Computed values

| Compound | Space group | Case | experiment | Theory | Remark | Result |
|---|---|---|---|---|---|---|
| graphite (carbon) | P6₃/mmc, #194 | +1% strain applied along the [11̄00] axis | unstrained C (P63/mmc): volume 8.82 Å³/atom (diffraction) | DFT (LDA) | - | V/N 8.7 A^3/atom |
| MgSnO3 | C2/m | - | - | DFT-PBEsol | - | V/N 11.8 A^3/atom |
| Ca₂NiPtIn₄ intermetallic | Amm2, #38 | - | - | hybrid DFT (HSE06) | - | formation energy per atom -0.61 eV atom⁻¹ |
| Ag₂As (silver arsenide) | P4/nmm, #129 | - | - | r2SCAN+rVV10 | - | density of states within about 0.2 eV of the Fermi energy 0.399 states/eV per atom |
| Ni₄Cu₃ intermetallic | R3, #146 | - | - | DFT (r2SCAN) | - | wavenumber of the lowest-lying optical phonon at the Brillouin zone centre (negative if imaginary) 165.2 cm⁻¹ |
| HfSeS | P-3m1 | 4 + 4 superlattice | - | rev-vdW-DF2 | - | V/N 23.4 A^3/atom |
| VNi₂Si₂ (vanadium nickel silicide) | I4/mmm, #139 | - | - | optB86b-vdW | - | V/N 12.4 A^3/atom |
| Zr₃In intermetallic | Pm3̄n, #223 | - | Zr3In (Pm-3m): volume 22.18 Å³/atom (diffraction) | PET-OMAD-S (machine-learned potential) | - | V/N 21.6 A^3/atom |
| BaMgBiH (barium magnesium bismuth hydride) | P3m1, #156 | - | - | DFT-PBEsol | - | formation energy per atom -0.68 eV atom⁻¹ |
| Hg₂Zn₂Se₃Te | Cm, #8 | - | - | DFT (r2SCAN) | - | shortest center-to-vertex distance in the Se coordination polyhedron 2.434 Å; longest Se–neighbour distance in the first coordination sphere 2.676 Å |
| Ba₂Sc₂P₂N | I4/mmm, #139 | - | - | SevenNet-l3i5 (machine-learned potential) | - | compression modulus 28 GPa |
| Sb₂SO₆ | C2/c, #15 | - | - | MACE-MPA-0+D3(BJ) (machine-learned potential) | without LO-TO splitting | highest-frequency Γ mode without LO–TO splitting 1103 cm⁻¹ |
| InGaAlBSb₄ | I4̄, #82 | - | - | rev-vdW-DF2 | - | theoretical VBM–CBM gap 0.22 eV |
| ZrGeO₄ (zirconium orthogermanate) | Cmmm, #65 | (010) in-plane biaxial strain of +1.6% | - | DD-r2SCANH | - | theoretical min. direct gap 3.564 eV |
| Sc2Pd3Pt | R-3m | on the lattice of Sc2Co3Pt | - | PBEsol+SOC | - | density of states within about 0.2 eV of the Fermi energy 0.662 states/eV per atom |
| ScAlN₂ (scandium aluminum nitride) | R3̄m, #166 | +4.5% shear, axes [11̄00] and [112̄0] | - | DFT-PBEsol | - | strain-induced change in total energy 10.88 meV per atom; shear component of the stress tensor 7.958 GPa |
| Li6BiSb | Pmmn | 2 + 2 superlattice | - | DFT (r2SCAN) | doubtful | average electron effective mass 0.35 m₀ |
| SnGe5C2 | R3m | +1.5% biaxial strain in the (0001) plane | - | DFT (r2SCAN) | without LO-TO splitting | highest-frequency Γ mode without LO–TO splitting 866 cm⁻¹ |
| Ti₆O (titanium oxide) | P3̄1m, #162 | +2% strain applied along the [112̄0] axis | - | CHGNet 0.3.0 (machine-learned potential) | - | strain-induced change in total energy 0.659 meV per atom; uniaxial stress (+ tensile, − compressive) 0.638 GPa |
| InGa₂AlO₆ (indium gallium aluminum oxide) | R3̄, #148 | - | - | GW (G0W0@HSE06) | - | theoretical min. direct gap 5.539 eV |
| Cd₄Zn₃S₆Se | R3m, #160 | - | - | DFT (r2SCAN) | without LO-TO splitting | highest-frequency Γ mode without LO–TO splitting 334 cm⁻¹ |
| Sb₄S₅ | P2₁, #4 | at 1 GPa | - | r2SCAN+D3(BJ) | - | V/N 27.3 A^3/atom |
| Mg₂HgZnS₄ (magnesium mercury zinc sulfide) | R3m, #160 | - | - | DFT (r2SCAN) | - | average electron effective mass 0.20 m₀ |
| VW₂ intermetallic | I4/mmm, #139 | - | - | hybrid DFT (HSE06) | - | wavenumber of the lowest-lying optical phonon at the Brillouin zone centre (negative if imaginary) 162.3 cm⁻¹ |
| Ni₂HfGe₂ (nickel hafnium germanide) | I4/mmm, #139 | - | - | DFT (r2SCAN) | - | V/N 14.4 A^3/atom |
| Re₂MoS₄Se₂ | P6̄m2, #187 | - | - | MS0 | - | density of states within about 0.2 eV of the Fermi energy 0.550 states/eV per atom; near-EF spin polarization 13.01 %; largest local magnetic moment (spin contribution) 0.256 Bohr magnetons |
| MgAg2GeSSe3 | Cm | on the lattice of MgAg2SiSSe3 | - | hybrid DFT (HSE06) | - | theoretical min. direct gap 1.383 eV |
| Na₂CaHfTe₄ (sodium calcium hafnium telluride) | P2/m, #10 | -2.4% (001) biaxial strain, out-of-plane dimension fixed | - | hybrid DFT (HSE06) | without LO-TO splitting | highest-frequency Γ mode without LO–TO splitting 223 cm⁻¹ |
| RbFeF₆ (rubidium iron fluoride) | R3̄m, #166 | in the unit cell of RbRuF₆ | - | MACE-MPA-0 (machine-learned potential) | without LO-TO splitting | highest-frequency Γ mode without LO–TO splitting 509 cm⁻¹ |
| 1T-hafnium(IV) telluride | - | - | - | r2SCAN+D3(BJ) | - | density of states within about 0.2 eV of the Fermi energy 0.160 states/eV per atom; mean magnitude of the group velocity on the Fermi surface 3.638 10⁵ m/s |
| W2RuNi | P4/mmm | - | - | DFT-PBEsol | - | wavenumber of the lowest-lying optical phonon at the Brillouin zone centre (negative if imaginary) 111.7 cm⁻¹ |
| ZrPd2Cu | I4/mmm | - | - | DFT (r2SCAN) | - | ρ 9.849 g cm⁻³; mean nearest-neighbor separation 2.791 Å; cell length a 3.978 Å; c-axis length 7.834 Å; mean distance between the copper site and the 12 closest atoms 2.798 Å |